HSE06 hybrid DFT run on berlinite-type gallium(III) phosphate finished: calculated band gap = 6.63 eV [experimental value: band gap 7.1 eV]
HSE06 hybrid DFT run on tetragonal BIT finished: calculated band gap = 2.97 eV [experimental value: Bi4Ti3O12 (phase not stated): band gap 2.9 eV]
HSE06 hybrid DFT run on RbK2SmV2O8 in P-3m1 (remark: 4f levels left out) finished: calculated band gap = 4.98 eV
HSE06 hybrid DFT run on double perovskite calcium magnesium tungstate finished: calculated band gap = 4.87 eV
an optimally tuned hybrid with spin-orbit coupling run on BaMg2O3 in P-3m1 finished: calculated band gap = 3.78 eV
HSE06 hybrid DFT run on Ca4Sb2S in I-42d finished: calculated band gap = 1.76 eV
HSE06 hybrid DFT run on Zn3TeS2 in Cc finished: calculated band gap = 2.58 eV
r²SCAN+rVV10 run on In5P3Te3 in Pmm2 finished: calculated band gap = 0.00 eV